First-principles data

NaCdIrH6 [F-43m], at 5 GPa
functional: r2SCAN+SOC
volume: 8.7 Å³ per atom

calcium iridium arsenide CaIrAs [P6̄m2, hexagonal]
functional: r2SCAN
volume: 21.2 Å³ per atom

HgCa₂NSb [P4/mmm, tetragonal]
functional: HSE12
volume: 21.7 Å³ per atom

strontium magnesium bismuth hydride SrMgBiH [P4/nmm, tetragonal]
functional: LDA
volume: 22.7 Å³ per atom

Zn-La-Al compound Zn₃LaAl₈ [P3m1, trigonal]
functional: r2SCAN+SOC
volume: 18.8 Å³ per atom

Zr2BiSb [R3m], -1.5% uniaxial strain along [0001]
functional: r2SCAN
volume: 25.7 Å³ per atom

MgSiAs2 [Pna21]
functional: r2SCAN
volume: 23.5 Å³ per atom

yttrium vanadium oxide YVO₄ [Cmcm, orthorhombic]
functional: r2SCAN
volume: 14.9 Å³ per atom
expt.: YVO4 (I41/amd): volume = 13.28 Å³/atom (diffraction)